## NbMoO4 (space group Cmmm)
r²SCAN+U+rVV10 results
bulk modulus: 227 GPa

## BeSiSb$_{2}$ (space group I$\bar{4}$2d, no. 122), ISPIN = 1
r²SCAN+rVV10 results
mean atomic volume: 24.3 Å³ per atom

## PtSnO$_{4}$ (space group I4$_{1}$md, no. 109), (110) face
r²SCAN results
surface energy: 1.76 J/m2

## Ba$_{8}$Sr$_{23}$ZrO$_{32}$ (space group P4/mmm, no. 123)
PBE0 results
magnetization M: 0.00 μB per atom

## Hf2TiSe4 (space group C2/m)
r²SCAN+rVV10 results
mean atomic volume: 21.2 Å³ per atom

## ferroelectric strontium bismuth tantalum oxide
HSE results
mean atomic volume: 14.0 Å³ per atom
lab value: volume 13.65 Å³/atom (diffraction)

## Ti$_{2}$Si (space group I4/mcm, no. 140), (101) face
BEEF-vdW, on RPBE's structures results
H adsorption energy (BEEF-vdW): -0.99 eV

## LuTaRu2 (space group Fm-3m)
r²SCAN results
magnetization M: 0.00 μB per atom

## SrCoAl$_{4}$ (space group Pmma, no. 51)
r²SCAN results
magnetization M: 0.00 μB per atom

## MnCo$_{4}$Ga$_{3}$ (space group Pmmm, no. 47), (001) face
r²SCAN results
r²SCAN adsorption energy of O: 0.068 eV

## Ag$_{8}$Zn$_{3}$Sc$_{4}$TiF$_{28}$ (space group Pm, no. 6)
HSE results
computed band gap: 1.10 eV

## Hg$_{3}$BeTe$_{4}$ (space group P$\bar{4}$3m, no. 215), (100) face
the study of adsorption in HSE06 (starting from r²SCAN+rVV10's structures) results
energy of adsorption of CO from the Heyd–Scuseria–Ernzerhof (HSE06) functional: -0.02 eV

## Y3CoAl3 (space group Imm2)
r²SCAN results
ΔH$_{f}$: -0.38 eV atom⁻¹

## SrCaAl$_{4}$O$_{8}$ (space group Imm2, no. 44)
r²SCAN results
computed band gap: 5.04 eV

## Cu$_{16}$Ga$_{15}$RuSe$_{24}$S$_{8}$ (space group P1, no. 1)
r²SCAN results
mean atomic volume: 20.9 Å³ per atom

## AlN (space group F-43m)
G0W0 with the Bethe-Salpeter equation (from r²SCAN) results
lowest G₀W₀-BSE excitation energy at Q = 0: 6.08 eV
computed binding energy of the exciton associated with the optical gap: 0.22 eV

## CaMn$_{2}$Ge$_{2}$ (space group I4/mmm, no. 139), (001) face
r²SCAN results
surface energy: 1.18 J/m2

## 2H-WSe2 (space group P63/mmc), As on Se's site
a hydrogen-like model (on r²SCAN+rVV10's band mass) results
remark: a hydrogen-like estimate
acceptor ionization energy: 0.09 eV
min(E$_{T}$ − E$_{V}$, E$_{C}$ − E$_{T}$) for the deepest defect level: 0.09 eV

## Nb$_{6}$FeRh (space group Pm$\bar{3}$, no. 200), (110) face
r²SCAN results
electron work function: 3.55 eV

## Ba6CuAg (space group P-31c)
r²SCAN results
magnetization M: 0.00 μB per atom

## Cu$_{2}$MgSiSe$_{3}$S (space group Cm, no. 8), Sb$_{\mathrm{Se}}$ center
the study of a defect (r²SCAN, against HSE06's band edges) results
mid-gap defect formation energy in the most favourable chemical-potential limit: 1.57 eV

## Tl$_{8}$Ti$_{8}$W$_{7}$O$_{34}$(SO$_{6}$)F$_{8}$ (space group C2, no. 5), (110) face
r²SCAN results
remark: perhaps lowered by a distortion
surface energy: 0.60 J/m2

## CaYBiSe$_{4}$ (space group P2/m, no. 10)
the study of doping limits (r²SCAN+rVV10, against HSE06's band edges) results
n-type doping limit below the CBM: 0.63 eV
p-type doping limit relative to the valence band maximum: 0.53 eV
larger of the doping-limit offsets E$_{C}$ − E$_{lim}$(n) and E$_{lim}$(p) − E$_{V}$: 0.63 eV

## Pt$_{5}$PbSi (space group P4/mmm, no. 123), (113) face
r²SCAN results
surface energy: 1.45 J/m2

## CaAu$_{6}$ (space group C2/c, no. 15)
r²SCAN results
ΔH$_{f}$: -0.39 eV atom⁻¹

## HfNbC$_{2}$ (space group R$\bar{3}$m, no. 166), (10$\bar{1}$4) face
RPBE results
DFT-RPBE adsorption energy E$_{ads}$ of O: 0.237 eV

## SbSiTe₃ (space group R3̄)
derived from a search for surface states (r²SCAN+rVV10) results
surface-to-bulk band gap ratio (semilocal DFT): 100 %

## Bi$_{3}$ScNb$_{12}$O$_{36}$ (space group Cm, no. 8)
r²SCANh results
ΔH$_{f}$: -2.72 eV atom⁻¹

## In2Te5(I) (space group Cc), interstitial Al
a hydrogen-like model (on r²SCAN+rVV10's band mass) results
remark: a hydrogen-like estimate
HSE06 donor charge transition level below the conduction band minimum: 0.01 eV

## bismuth sulphide (space group R$\bar{3}$m, no. 166)
r²SCAN+rVV10 results
bulk modulus: 35 GPa
lab value: Bi2S3 (Pnma): bulk modulus 36.6 GPa (pressure-volume equation of state)

## Ag$_{2}$CdSnSe$_{2}$S$_{2}$ (space group C2, no. 5)
r²SCAN+rVV10 results
density ρ: 5.39 g/cm3
signed distance to the hull of all other phases (positive above): 20 meV atom⁻¹
E$_{coh}$ per atom: 3.23 eV atom⁻¹

## CaLa$_{2}$Se$_{4}$ (space group I$\bar{4}$2d, no. 122)
r²SCAN+rVV10 results
bulk modulus: 62 GPa